Computed values

## FeMnNi6 in P4/mmm, tetragonal
SevenNet-0 (machine-learned potential) results
volume: 11 Å³/atom

## Co2Cu in C2/m, monoclinic
PBEsol results
volume: 11 Å³/atom

## FeNbO6Pb2 in P4/mmm, tetragonal, -0.8% biaxial strain in the (001) plane
MACE-MPA-0 (machine-learned potential) results
volume: 13 Å³/atom

## AlGaN4Y2 in Imma, orthorhombic, Imma order with 62% unlike pairs
PBEsol results
volume: 12 Å³/atom

## Ag9InAuBi in P3m1
PBE results
volume: 19 Å³/atom

## Au2S4SiZn in I-42m, tetragonal
PET-MAD-S 1.6 (machine-learned potential) results
volume: 20 Å³/atom

## cubic Cl3CsGe in Pm-3m, cubic
PBEsol results
volume: 28 Å³/atom

## HfPtS2Se2 in Pm, monoclinic, -1% uniaxial strain along [010]
PBE+D3(BJ) results
volume: 21 Å³/atom

## NbMoTe4 in P-6m2, -1.5% uniaxial strain along [11-20]
rVV10 results
volume: 27 Å³/atom

## FeMnNi2 in I-4m2, tetragonal, +3.6% biaxial strain in the (001) plane
MEAM (force field) results
remark: not the ground state
volume: 12 Å³/atom

## FeZn13 in C2/m, -1% biaxial strain in the (001) plane
MACE-MPA-0 (machine-learned potential) results
volume: 14 Å³/atom
measured: unstrained FeZn13 (C2/m): volume 14.66 Å³/atom (293 K, diffraction)

## Au2P3 in C2/m, monoclinic
vdW-DF-cx results
volume: 19 Å³/atom
measured: volume 18.77 Å³/atom (diffraction)

## FeB-type BMn in Pnma, orthorhombic, +4.5% biaxial strain in the (001) plane
SevenNet-0 (machine-learned potential) results
volume: 9 Å³/atom
measured: unstrained BMn (Pnma): volume 8.59 Å³/atom (300 K, diffraction)

## As2GeK2 in Ibam, orthorhombic, +3% biaxial strain in the (001) plane
PBEsol results
volume: 32 Å³/atom
measured: unstrained As2GeK2 (Ibam): volume 30.58 Å³/atom (diffraction)

## Ca2N in R-3m, rhombohedral
r2SCAN+D3(BJ) results
volume: 24 Å³/atom
measured: volume 24.02 Å³/atom (298 K, diffraction)

## Cl2Li5PS4 in Amm2, orthorhombic, +0.5% biaxial strain in the (001) plane
r2SCAN results
volume: 19 Å³/atom

## TiCoCu2 in P4mm
PBEsol results
volume: 12 Å³/atom

## Gd2Mn2O5 in Pbam
PBE+U results
volume: 14 Å³/atom

## Li5Cl4Br in Immm, at 7.5 GPa
PBEsol results
volume: 14 Å³/atom

## GeO8Si3 in P3, trigonal
MACE-MPA-0 (machine-learned potential) results
volume: 17 Å³/atom

## LiSrVF6 in P-31c
PBE+U results
volume: 14 Å³/atom

## HfPtSe4 in P2/m, monoclinic, at 2 GPa
PET-OMAD-S+D3(BJ) (machine-learned potential) results
volume: 20 Å³/atom

## GaInSe2 in R3m, rhombohedral
MACE-MPA-0+D3(BJ) (machine-learned potential) results
volume: 27 Å³/atom

## rutile O2Ti, -0.75% uniaxial strain along [001]
WC results
volume: 10 Å³/atom
measured: unstrained O2Ti (P42/mnm): volume 10.41 Å³/atom (diffraction)